DFT results

DFT-r2SCAN predicts that ilmenite-type CuVO3 (R-3) has a bulk modulus B_0 of 168 GPa.
DFT-r2SCAN predicts that orthorhombic MoPt2Si3 (Pmc21) has a bulk modulus B_0 of 208 GPa.
DFT-r2SCAN gives orthorhombic ZrMnOs (Imma) a bulk modulus B_0 of 181 GPa.
DFT-r2SCAN gives Sc2Fe3Si (P63/mmc) a bulk modulus B_0 of 126 GPa.
DFT-PBEsol gives C15 YIr2 a bulk modulus B_0 of 219 GPa.
r²SCAN+rVV10 predicts that monoclinic Sc3SiTe2 (C2/m) has a bulk modulus B_0 of 72 GPa.
r²SCAN+rVV10 gives cubic SiAs4Se8 (F-43m) a bulk modulus B_0 of 41 GPa.
DFT-r2SCAN gives monoclinic AgAsO2 (P21) a bulk modulus B_0 of 50 GPa.
DFT-r2SCAN gives cubic ZnSeO4 (zinc selenate) (F-43m) a bulk modulus B_0 of 70 GPa.
DFT-r2SCAN predicts that monoclinic Rh4SiAs3 (Pm) has a bulk modulus B_0 of 181 GPa.
DFT-r2SCAN predicts that chalcopyrite CuBSe2 has a bulk modulus B_0 of 98 GPa.
DFT-r2SCAN predicts that rhombohedral ZnAlPS (R3m) has a bulk modulus B_0 of 83 GPa.
r²SCAN+rVV10 predicts that rhombohedral Mg3Al2Se6 (R-3m) has a bulk modulus B_0 of 43 GPa.
As measured, InTe (I4/mcm) has a bulk modulus of 28.7 GPa (high-pressure diffraction). r²SCAN+rVV10 gives tetragonal indium(II) telluride a bulk modulus B_0 of 25 GPa.
DFT-r2SCAN gives cubic Hf2NbIn (Fm-3m) a bulk modulus B_0 of 129 GPa.
DFT-r2SCAN gives tetragonal Sc5Bi4Se (I4/mmm) a bulk modulus B_0 of 66 GPa.
DFT-r2SCAN predicts that trigonal KLiTiF6 (P312) has a bulk modulus B_0 of 31 GPa.
DFT-r2SCAN gives monoclinic KYBeF6 (P21/m) a bulk modulus B_0 of 53 GPa.
DFT-r2SCAN predicts that cubic Ti3Rh2Al (Fd-3m) has a bulk modulus B_0 of 169 GPa.
r²SCAN+rVV10 gives YIn2Sn (P4/mmm) a bulk modulus B_0 of 65 GPa.
DFT-r2SCAN predicts that Y2MnAl3 (R-3m) has a bulk modulus B_0 of 79 GPa.
r²SCAN+rVV10 gives tetragonal CsLiBr2 (P4/nmm) a bulk modulus B_0 of 18 GPa.
DFT-r2SCAN predicts that orthorhombic Sc3CuO (Cmcm) has a bulk modulus B_0 of 107 GPa.
r²SCAN+U predicts that Cu(IO3)2 (P21) has a bulk modulus B_0 of 37 GPa.